Computed values

With DFT (PBEsol), we obtain for Cs2RbIrO6 (space group #225) a computed smallest direct gap of 0.519 eV.
With evGW0@r2SCAN, we obtain for TiSi2C3 (space group P3m1) (at 15 GPa) a computed smallest direct gap of 1.963 eV.
With HSE06 hybrid DFT, we obtain for Rb3Br2Cl (space group #63) a computed smallest direct gap of 5.539 eV.
With TASK, we obtain for KLiCdS2 (space group #119) (on the lattice of KLiZnS2) a computed smallest direct gap of 4.010 eV.
With WC, we obtain for Mg2ZnP2 (space group P3m1) a computed smallest direct gap of 1.306 eV.
Calculations on Cs2Cd3Zr2S8 (space group #2) with HSE06 hybrid DFT yield a computed smallest direct gap of 3.561 eV.
Calculations on SnTiO3 (space group #11) (on the lattice of PbTiO3) with HSE06 hybrid DFT yield a computed smallest direct gap of 3.185 eV.
Calculations on AgAl3Bi2Te2 (space group #115) with DSH yield a computed smallest direct gap of 0.768 eV.
With HSE06 hybrid DFT, we obtain for SrV2O6 (space group C2/m) (+2.4% biaxial strain in the (010) plane) a computed smallest direct gap of 4.361 eV.
With r2SCAN meta-GGA, we obtain for K2H2S (space group C2/c) a computed smallest direct gap of 4.312 eV.
With HSE06 hybrid DFT, we obtain for LiInRuH6 (space group #149) a computed smallest direct gap of 3.199 eV.
With HSE06 hybrid DFT, we obtain for InAl4P5 (space group #160) a computed smallest direct gap of 2.818 eV and a hole mass (harmonic mean over directions) of 0.374 m_e.
Calculations on Sr2ZnSbAs (space group #36) with DFT (PBEsol) (remark: doubtful: the gap is so narrow that the bands may be crossed or inverted) yield a computed smallest direct gap of 0.674 eV.
In experiments on Cd4HgTe5 (alloy, F-43m), the band gap is 1.05 eV (300 K, optical transmission). With HSE06 hybrid DFT, we obtain for Cd4HgTe5 (space group #119) a computed smallest direct gap of 1.123 eV.
With HSE06 hybrid DFT, we obtain for Bi5SbWO12 (space group #1) (+4.5% biaxial strain in the (010) plane, other dimensions held) a computed smallest direct gap of 3.573 eV.
Calculations on Si4GeSn3 (space group #3) with HSE06 hybrid DFT (remark: doubtful) yield a computed smallest direct gap of 0.277 eV.
Calculations on NaInSe2 (space group I-42d) (on the lattice of NaGaSe2) with HSE06 hybrid DFT yield a computed smallest direct gap of 2.571 eV.
With M06-2X, we obtain for ScAg3As2O8 (space group #12) (at 8 GPa) a computed smallest direct gap of 6.418 eV.
Calculations on Mg3ZnO4 (space group #47) (at 8 GPa) with BLYP yield a computed smallest direct gap of 3.595 eV.
With r2SCAN-L, we obtain for BaInBO3F2 (space group #176) a computed smallest direct gap of 4.483 eV.
Measurements on unstrained TaNO (P21/c) find a smallest direct gap of 2.67 eV (powder, optical). Calculations on beta-TaNO (space group P21/c) (+2% biaxial strain in the (001) plane, other dimensions held) with DD-r2SCANH yield a computed smallest direct gap of 3.401 eV.
Calculations on HfSiO4 (space group #186) (on the lattice of TiSiO4) with evGW0@r2SCAN yield a computed smallest direct gap of 7.593 eV.
As measured, GaP0.5As0.5 (alloy, F-43m) has a smallest direct gap of 2.04 eV (polycrystal, 1e+17 carriers per cm³, 300 K, electroreflectance). With TPSSh, we obtain for Ga2PAs (space group #12) a computed smallest direct gap of 1.283 eV.
With HSE06 hybrid DFT, we obtain for PbSn4SeTe4 (space group #107) (+3% biaxial strain in the (100) plane, other dimensions held) a computed smallest direct gap of 0.635 eV.